Calculated properties

According to PBEsol, a sheet of cadmium lead oxide (CdPbO2) (in-plane εxx = εyy = +1%) has an average electron effective mass of 0.65 m_0.

According to r2SCAN, niobium arsenide (NbAs) in I4_1md has a volume of 18 Å³ per atom. As measured, NbAs (I41md) has a volume of 17.39 Å³/atom (diffraction).

At the r2SCAN level, iron nitride (Fe2N) in P-31m shows a net magnetization of 1.4 μB per atom. Measurements on Fe2N (ζ, Pbcn) find a saturation moment per atom of 0.033 μB (0 K).

At the PBE+D3(BJ) level, AsPS3 in C2/m shows an average electron effective mass of 0.19 m_0.

At the r2SCAN level, Al4PN3 in P-43m shows an enthalpy of formation of -1.1 eV/atom.

At the rev-vdW-DF2 level, Pb4SnSe4Te in R3m ((0001)-plane biaxial strain: -2.25%) shows an E_strained − E_unstrained of 6.771 meV per atom and a mean biaxial stress (tension positive) of -1.620 GPa.

At the PBE level, AgCrSSe in R3m (at 3 GPa) shows a volume of 19 Å³ per atom.

According to MACE-MPA-0 (machine-learned potential), cobalt nickel silicide (Co2Ni3Si10) in R-3m has an enthalpy of formation of -0.4 eV/atom.